{"compound": "Na5MnO4", "space_group": "Pmn21", "method": "DFT (r2SCAN)", "volume [Å³/atom]": 13}
{"compound": "RhAl2", "space_group": "Fm-3m", "method": "DFT (r2SCAN)", "shear modulus [GPa]": 39, "Young's modulus [GPa]": 107}
{"compound": "BiCdSe2Br", "space_group": "Pnma, No. 62", "method": "DFT (PBE)", "volume [Å³/atom]": 29, "lab value": "volume 27.14 Å³/atom (293 K, diffraction)"}
{"compound": "EuFe2P2", "space_group": "I4/mmm", "method": "DFT (PBE)", "volume [Å³/atom]": 15}
{"compound": "Li7Ni2Cl11", "space_group": "C2/m, No. 12", "method": "r2SCAN+U", "volume [Å³/atom]": 19}
{"compound": "BaCu2O4", "space_group": "I41/a", "method": "DFT (r2SCAN)", "formation energy [eV/atom]": -1.4}
{"compound": "SmInSn2", "space_group": "P4/mmm, No. 123", "method": "DFT (r2SCAN)", "density [g/cm³]": 8.01, "energy above competing phases [meV/atom]": 17, "states at Fermi level [per eV per atom]": 0.41}
{"compound": "Na4Fe3F12", "space_group": "P1, No. 1", "method": "r2SCAN+U", "magnetic moment [μB/atom]": 0.3}